Simulation summary

When Ba₂MgAs₂ in Ibam is calculated with r²SCAN+rVV10, the hydrostatic pressure coefficient of the energy gap is -48.0 meV/GPa, the computed V(dE_g/dV) is 1.99 eV, the computed direct-gap volume deformation potential a_V is 1.99 eV and the bulk modulus (K) is 41.4 GPa. When SrCaZn₂F₈ in I-4 is calculated with r2SCAN, the hydrostatic pressure coefficient of the energy gap is 47.4 meV/GPa, the computed V(dE_g/dV) is -3.40 eV, the computed direct-gap volume deformation potential a_V is -3.40 eV and the bulk modulus (K) is 71.7 GPa. When Ag3TaSe4 in P-43m is calculated with r²SCAN+rVV10, the hydrostatic pressure coefficient of the energy gap is 45.4 meV/GPa, the computed V(dE_g/dV) is -1.07 eV, the computed direct-gap volume deformation potential a_V is 0.36 eV and the bulk modulus (K) is 23.6 GPa. When BaLa₂ZnO₅ in I4/mcm is calculated with r2SCAN, the hydrostatic pressure coefficient of the energy gap is -10.8 meV/GPa, the computed V(dE_g/dV) is 1.27 eV, the computed direct-gap volume deformation potential a_V is 0.26 eV and the bulk modulus (K) is 118 GPa. We ran r2SCAN on CaTiO3 in Cmcm and found that its hydrostatic pressure coefficient of the energy gap is 14.2 meV/GPa, its computed V(dE_g/dV) is -2.71 eV, its computed direct-gap volume deformation potential a_V is -2.74 eV and its bulk modulus (K) is 191 GPa. When CaTiO3 (orthorhombic perovskite, Pnma) is measured, the bulk modulus is 181 GPa (300 K, high-pressure XRD equation of state). When scandium tungstate in Pbcn is calculated with r2SCAN, the hydrostatic pressure coefficient of the energy gap is 84.0 meV/GPa, the computed V(dE_g/dV) is -2.74 eV, the computed direct-gap volume deformation potential a_V is -3.33 eV and the bulk modulus (K) is 32.7 GPa. When ordered Sr₀.₅Ca₀.₅F₂ in R-3m is calculated with r2SCAN, the hydrostatic pressure coefficient of the energy gap is 67.7 meV/GPa, the computed V(dE_g/dV) is -5.50 eV, the computed direct-gap volume deformation potential a_V is -5.58 eV and the bulk modulus (K) is 81.2 GPa. We ran r²SCAN+U on VO(SeO3) in P21/c and found that its hydrostatic pressure coefficient of the energy gap is -84.4 meV/GPa, its computed V(dE_g/dV) is 4.01 eV, its computed direct-gap volume deformation potential a_V is 3.95 eV, its log-log slope of magnetic moment versus volume is 0.16 and its bulk modulus (K) is 47.6 GPa. When CaPdP₂O₇ in Imma is calculated with r2SCAN, the hydrostatic pressure coefficient of the energy gap is -27.1 meV/GPa, the computed V(dE_g/dV) is 2.05 eV, the computed direct-gap volume deformation potential a_V is 2.00 eV and the bulk modulus (K) is 75.6 GPa. We ran r²SCAN+rVV10 on C₂₃H₃₀O₉ in P1 and found that its hydrostatic pressure coefficient of the energy gap is -41.0 meV/GPa, its computed V(dE_g/dV) is 0.41 eV, its computed direct-gap volume deformation potential a_V is 0.40 eV and its bulk modulus (K) is 9.9 GPa. We ran r2SCAN on CaAgScF₆ in P4₂nm and found that its hydrostatic pressure coefficient of the energy gap is -17.6 meV/GPa, its computed V(dE_g/dV) is 1.23 eV, its computed direct-gap volume deformation potential a_V is 1.12 eV and its bulk modulus (K) is 69.8 GPa. When TiTa₂O₆ in C2/m is calculated with r²SCAN+U, the hydrostatic pressure coefficient of the energy gap is 0.4 meV/GPa, the computed V(dE_g/dV) is -0.09 eV, the computed direct-gap volume deformation potential a_V is -0.01 eV, the log-log slope of magnetic moment versus volume is 0.94 and the bulk modulus (K) is 238 GPa. We ran r²SCAN+rVV10 on vanadium(V) fluoride in P2₁2₁2₁ and found that its hydrostatic pressure coefficient of the energy gap is 30.4 meV/GPa, its computed V(dE_g/dV) is -0.47 eV, its computed direct-gap volume deformation potential a_V is -0.48 eV and its bulk modulus (K) is 15.3 GPa. When holmium orthoniobate in C2/c is calculated with r2SCAN (remark: 4f levels left out), the hydrostatic pressure coefficient of the energy gap is -4.2 meV/GPa, the computed V(dE_g/dV) is 0.66 eV and the bulk modulus (K) is 156 GPa. In the lab, it shows a bulk modulus of 185 GPa (fergusonite, monoclinic, 300 K, high-pressure powder XRD). We ran r²SCAN+rVV10 on CuAl5Te8 in P-42m and found that its hydrostatic pressure coefficient of the energy gap is -42.3 meV/GPa, its computed V(dE_g/dV) is 1.63 eV and its bulk modulus (K) is 38.6 GPa. When C₈H₁₁N₄NaO₈ in P-1 is calculated with r²SCAN+rVV10, the hydrostatic pressure coefficient of the energy gap is 51.2 meV/GPa, the computed V(dE_g/dV) is -1.16 eV, the computed direct-gap volume deformation potential a_V is -1.28 eV and the bulk modulus (K) is 22.7 GPa.